When Pd2Pb3 in P-3m1 is calculated with PBEsol (remark: without LO-TO splitting), the top zone-centre optical mode is 121 cm^-1.

We ran PBE on SrCaMn₂Bi₄ in P4mm, #99 (uniaxially strained by +2.4% along [100]) (remark: not the ground state) and found that its atomic volume is 29.1 Å³/atom.

Experiment gives Sr (Fm-3m) a Poisson's ratio of 0.284. When fcc Sr is calculated with rev-vdW-DF2, the νH is 0.255.

We ran PBEsol on monoclinic NiP2 in C2/c (-0.8% biaxial strain in the (100) plane) (remark: doubtful: the gap is so narrow that the bands may be inverted) and found that its conduction-band effective mass is 0.09 m_0.

In experiments on LiBr (Fm-3m), the highest zone-centre phonon is 171 cm⁻¹ (film, 295 K, far-infrared transmission minimum). We ran PBEsol on rock-salt LiBr (remark: without LO-TO splitting) and found that its top zone-centre optical mode is 181 cm^-1.

We ran PET-OMat-S (machine-learned potential) on V₂SnPbH₂ in Pmm2, #25 (remark: without LO-TO splitting) and found that its top zone-centre optical mode is 1141 cm^-1.

When SrMgS₂ in R3̄m, #166 (uniaxially strained by +2% along [112̄0]) is calculated with LAK, the atomic volume is 22.8 Å³/atom.

We ran PBEsol on MoIrSi in F4̄3m, #216 and found that its atomic volume is 16.3 Å³/atom.

When ordered LuSe₀.₇₅S₀.₂₅ in Pm3̄m, #221 is calculated with rev-vdW-DF2, the enthalpy of formation is -1.71 eV/atom.

When unstrained MgF2 (P42/mnm) is measured, the refractive index is 1.389 (polycrystal, at 587.6 nm, hot-pressed, Irtran 1) and the size of the birefringence is 0.012 (single crystal, green light, optically positive). When unstrained MgF2 (rutile, P42/mnm) is measured, the electronic permittivity is 1.9. We ran PBE on rutile MgF₂ in P4₂/mnm, #136 (biaxial ε∥ = +1%, (001) plane) and found that its wavenumber of the lowest-lying optical phonon at the Brillouin zone centre (negative if imaginary) is 97.11 cm^-1, its average electronic part of the relative permittivity is 1.967, its polarization-averaged long-wavelength refractive index is 1.403 and its optical anisotropy Δn (ne − no) is 0.010.

We ran LDA (VWN) on ordered Zr₀.₅Ti₀.₅N in P6̄m2, #187 (biaxial ε∥ = +1.5%, (0001) plane) and found that its calculated Eg is 0.00 eV.

Experiment gives LiNbO3 (R3c) at ambient pressure a smallest direct gap of 3.9 eV (single crystal, 298 K, direct transition). When LiNbO₃ in C2/m, #12 (pressure: 12 GPa) is calculated with HSE06@PBE, the calculated direct band gap is 4.998 eV.

When AuAgSn₂ in P3m1, #156 is calculated with SevenNet-l3i5 (machine-learned potential), the Voigt–Reuss–Hill shear modulus is 12.35 GPa, the E_VRH is 34.76 GPa, the single-crystal elastic constant C11 is 75.21 GPa, the single-crystal elastic constant C12 is 60.13 GPa, the single-crystal elastic constant C13 is 51.50 GPa and the single-crystal elastic constant C33 is 86.98 GPa.

When Cs4Au6S5 in P31m is calculated with TPSS, the calculated Eg is 2.43 eV.

We ran PBE on ordered Ga₀.₅Al₀.₅P in P4̄m2, #115 (remark: without LO-TO splitting) and found that its top zone-centre optical mode is 423 cm^-1.

When WGeSi in I4mm, #107 (+2.25% [100]/[001] shear strain) is calculated with CHGNet 0.3.0 (machine-learned potential), the energy relative to the unstrained structure is 0.734 meV atom⁻¹ and the shear component of the stress tensor is 0.782 GPa.